Q: What does DFT (PBE) give for MgSc3Ag4 [Im-3m]?
A: The mean atomic volume is 20.0 Å3/atom.

Q: What does DFT (PBEsol) give for trigonal Al2Ge2La [P-3m1, #164]?
A: The mean atomic volume is 22.7 Å3/atom.
When Al2Ge2La (P-3m1) is measured, the volume is 22.43 Å³/atom (diffraction).

Q: What does DFT (PBEsol) give for cubic Cl6SnTl2 [Fm-3m, #225]?
A: The mean atomic volume is 26.7 Å3/atom.
Measurements on Cl6SnTl2 (Fm-3m) find a volume of 27.53 Å³/atom (diffraction).

Task: estimate the MACE-MPA-0 (machine-learned potential) result for cubic AlCu3Sc4 [Im-3m, #229].
Answer: mean atomic volume 17.7 Å3/atom

Q: What does PET-OMat-S (machine-learned potential) give for monoclinic HfO8Ti2V [P2/m, #10]?
A: The mean atomic volume is 11.1 Å3/atom.

Q: What does DFT (PBE) give for tetragonal ordered Sn0.5Ge0.5O2 [I41/a, #88]?
A: The mean atomic volume is 10.8 Å3/atom.

Q: What does DFT (PBE) give for perovskite YTiO3 [Pnma]?
A: The mean atomic volume is 11.7 Å3/atom.
In the lab, it shows a volume of 11.47 Å³/atom (127 K, diffraction).

Q: What does DFT (r2SCAN) give for monoclinic ordered BiOI0.75Br0.25 [Pm, #6]?
A: The mean atomic volume is 25.5 Å3/atom.

Q: What does PW91 give for orthorhombic ordered AlAs0.5Sb0.5 [Pmn21, #31]?
A: The mean atomic volume is 26.6 Å3/atom.

Q: What does PBE+D4 give for monoclinic Cd4SSeTe4Zn2 [C2, #5]?
A: The mean atomic volume is 29.9 Å3/atom.

Q: What does DFT (PBE) give for tetragonal HfO8Sn3 [I-42m, #121]?
A: The mean atomic volume is 11.8 Å3/atom.

Q: What does DFT-LDA give for orthorhombic CdO4Sn3 [Amm2, #38]?
A: The mean atomic volume is 16.4 Å3/atom.

Q: What does Stillinger-Weber (force field) give for orthorhombic ordered ZnS0.5Se0.5 [Pmc21, #26]?
A: The mean atomic volume is 21.5 Å3/atom.

Q: What does DFT (PBEsol) give for monoclinic ordered In0.5Al0.25Ga0.25S0.5Te0.5 [C2, #5]?
A: The mean atomic volume is 26.9 Å3/atom.

Q: What does SevenNet-l3i5 (machine-learned potential) give for NiO [Fm-3m]?
A: The mean atomic volume is 9.4 Å3/atom.
Measurements on it find a volume of 9.12 Å³/atom (diffraction).

Task: estimate the DFT (PBEsol) result for trigonal ordered Mg0.5Zn0.5Te [P3m1, #156].
Answer: mean atomic volume 30.6 Å3/atom